DFT results

| Compound | Space group | Case | Theory | Calculated VBM–CBM gap [eV] | lab value |
|---|---|---|---|---|---|
| InGaTe₂ | P4/mmm, tetragonal | - | PBEsol+D3(BJ) | 0.00 | - |
| rutile GeO2 | P42/mnm | - | HSEsol | 3.46 | band gap 4.68 eV (rutile, 10 K, optical absorption) |
| As | - | sheet | PW91 | 0.00 | - |
| V3Al2N | P4132 | - | r2SCAN | 0.00 | - |